Calculated properties

[r²SCAN] Ga5InAs6 [P3m1]: aggregate shear-wave velocity V_S = 2.833 km/s, elastic-constant Debye temperature T_D = 325.8 K
[PBE+SOC] LaAgO2 [R-3m], at 10 GPa: cell volume per atom = 18.0 Å³/atom
[GGA-PBEsol] Zn3HgSTe3 [P3m1]: density = 6.176 g/cm3, avg. NN distance r_NN = 2.546 Å, unit cell dimension a = 4.240 Å, unit-cell parameter c = 14.02 Å, average distance from the Zn site to the atoms in its nearest-neighbour shell = 2.550 Å
[MACE-MPA-0+D3(BJ) (machine-learned potential)] SrTiO3 [P63/mmc], -1% uniaxial strain along [1-100]: cell volume per atom = 12.4 Å³/atom [experiment: unstrained SrTiO3 (Pm-3m): volume = 11.91 Å³/atom (diffraction)]
[GGA-PBEsol] BiScO3 [Pm-3m], at 5 GPa: calculated energy gap = 0.86 eV
[GGA-PBE] AgAu3S2 [C2/m] (remark: doubtful: the gap is so narrow that the bands may be inverted): directionally averaged hole effective mass (harmonic mean) = 1.325 m0
[GGA-PBEsol] AlB2-type ThNi2, on the lattice of ThCu2: net spin moment = 0.00 μB per atom
[GGA-PBE] ordered AlP0.25As0.75 [R3m], on the lattice of Ga4PAs3 (remark: without LO-TO splitting): highest optical phonon frequency at Γ = 421 cm⁻¹